How well do first-principles methods describe CsCl-type TlBr (Pm-3m)?

Band gap. Calculations give 2.33 eV with r2SCAN meta-GGA, 3.49 eV with GW (G0W0@HSE06), 2.27 eV with r²SCAN-L, 1.46 eV with r²SCAN with spin-orbit coupling, on the r²SCAN+rVV10 structure, 2.26 eV with r²SCAN+D3, 1.59 eV with DFT (PBEsol), 1.36 eV with DFT-LDA, 2.32 eV with r²SCAN+D4, 1.98 eV with DFT (PBE), 2.97 eV with PBE0, 3.18 eV with DD-r²SCANH, 3.10 eV with GW (G0W0@PBE), 2.69 eV with LAK and 2.42 eV with HSE06+D3. Experiment gives 2.64 eV (cubic, 4.2 K), 2.68 eV and 2.7 eV (CsCl type, approximate).

Debye temperature. Calculations give 137 K with DFT-LDA, 126 K with rev-vdW-DF2, 125 K with SCAN, 125 K with MS2, 125 K with optB88-vdW, 129 K with vdW-DF3-opt2, 117 K with LAK, 127.8 K with DFT (PBEsol), 79.7 K with revPBE, 107 K with vdW-DF2, 104 K with BEEF-vdW, 113 K with PBE0, 131 K with HSE06+D3 and 123 K with r2SCAN meta-GGA. Measurements give 116 K (cubic, single crystal) and 114 K (from elastic constants).

Density. Calculations give 7.39 g/cm³ with r2SCAN meta-GGA, 7.909 g/cm³ with DFT (PBEsol), 7.19 g/cm³ with HSE06 hybrid DFT, 7.77 g/cm³ with vdW-DF-cx, 7.68 g/cm³ with r²SCAN+rVV10 and 7.096 g/cm³ with DFT (PBE). Measurements give 7.5 g/cm³ (cubic).